SnCdK2 in Cmcm by DFT (PBEsol) -> bulk modulus B_0 15 GPa
zinc-blende strontium oxide by optB88-vdW (remark: doubtful) -> bulk modulus B_0 68 GPa [experimental value: SrO (rock salt, Fm-3m): bulk modulus 91.21 GPa (single crystal, 298 K, adiabatic, ultrasonic pulse)]
RaMgPH in P3m1 by r2SCAN meta-GGA -> bulk modulus B_0 43 GPa
Ag2ScMg in P4/mmm by r2SCAN meta-GGA -> bulk modulus B_0 76 GPa
Co2IrRu3Ti2 in Pmm2 by SevenNet-0 (machine-learned potential) (remark: doubtful: it relaxed to a cell whose proportions differ from the given one's by over 8%) -> bulk modulus B_0 213 GPa
MgHgZnS3 in Imm2 by SevenNet-l3i5+D3(BJ) (machine-learned potential) -> bulk modulus B_0 62 GPa
Ag5Cu3 in I4mm by HSE06 hybrid DFT -> bulk modulus B_0 99 GPa
Ba6MgLi in I4/mmm by r2SCAN meta-GGA -> bulk modulus B_0 10 GPa
CuAuY2 in Pmc2_1 by PET-MAD-S 1.6 (machine-learned potential) -> bulk modulus B_0 75 GPa
ordered Sn0.5Si1.5O3 in R3 by rev-vdW-DF2 -> bulk modulus B_0 54 GPa
GaMoO4 in Cmmm by r2SCAN meta-GGA -> bulk modulus B_0 242 GPa
Al3Ag3Ni in R3m by EAM (force field) -> bulk modulus B_0 106 GPa
ScTiNi2 in P4/mmm by PET-OMat-S (machine-learned potential) -> bulk modulus B_0 122 GPa
AlGa2N3 in C222 by r2SCAN meta-GGA -> bulk modulus B_0 199 GPa
Al5InP5Sb in Cm by GFN1-xTB (tight binding) -> bulk modulus B_0 70 GPa
SnSe (tin selenide) in P-6m2 by DFT (PBEsol) -> bulk modulus B_0 48 GPa [experimental value: SnSe (Pnma): bulk modulus 31 GPa (isothermal)]
In2Co3B2 in Cmmm by DFT (PBEsol) -> bulk modulus B_0 174 GPa
Ba6NiZn in P-31c by r2SCAN meta-GGA -> bulk modulus B_0 11 GPa
SnSc3 in Pm-3m by HSEsol -> bulk modulus B_0 74 GPa
Ag4SrGe3 in P4/mmm by r2SCAN meta-GGA -> bulk modulus B_0 73 GPa
V2Nb2C3N in R-3m by r2SCAN meta-GGA -> bulk modulus B_0 309 GPa
Cr2CdGeO6 in R3, lattice fixed to that of CdCr2SnO6 by r2SCAN meta-GGA -> bulk modulus B_0 157 GPa
Sb in Pm-3m by DFT-LDA -> bulk modulus B_0 65 GPa [experimental value: Sb (R-3m): bulk modulus 38.3 GPa (measurement temperature between 1 and 300 K)]
Ca2CoCuN2 in Pmmm by PET-OMat-S (machine-learned potential) -> bulk modulus B_0 100 GPa
Sn3GaIr4La2 in P-4m2 by SevenNet-0 (machine-learned potential) -> bulk modulus B_0 120 GPa
BaCe4Y4 in I4/mmm by r2SCAN meta-GGA -> bulk modulus B_0 30 GPa
ordered Zn0.5Cd0.5S2 in P2_1/c by SevenNet-l3i5 (machine-learned potential) -> bulk modulus B_0 57 GPa
Co3ZrV2 in P4/mmm by MACE-MPA-0 (machine-learned potential) -> bulk modulus B_0 148 GPa
AlNb3N in Cmcm by r2SCAN meta-GGA -> bulk modulus B_0 209 GPa
WVB4 in Pmmm by PET-MAD-S 1.6 (machine-learned potential) -> bulk modulus B_0 252 GPa
ZnSiO3 (zinc metasilicate) in Amm2 by DFT (PBEsol) -> bulk modulus B_0 109 GPa [experimental value: ZnSiO3 (ilmenite): bulk modulus 216 GPa (K' assumed 4, static compression XRD)]
C6H11NS5 in P1 by rVV10 -> bulk modulus B_0 13 GPa